* Mo<sub>2</sub>ReSSe<sub>5</sub> in Cm: rVV10 lowest optical phonon frequency at Γ (imaginary shown as negative) 56.19 cm⁻¹
* kesterite-type CZTSe, (001) plane strained biaxially by +1%: DFT-r2SCAN lowest optical phonon frequency at Γ (imaginary shown as negative) 60.86 cm⁻¹, average lattice thermal conductivity at room temperature 6.486 W m-1 K-1, κ<sub>lat</sub> ⊥ c at room temperature 6.416 W m-1 K-1, lattice thermal conductivity in the c direction at room temperature 6.627 W m-1 K-1, directionally averaged lattice thermal conductivity at room temperature without isotope scattering 6.548 W m-1 K-1; vs observed: Cu2ZnSnSe4 (I-4): thermal conductivity = 3.75 W/(m K) (at slightly above 300 K, on a pressed powder); unstrained Cu2ZnSnSe4 (I-4): thermal conductivity = 3.2 W/(m K)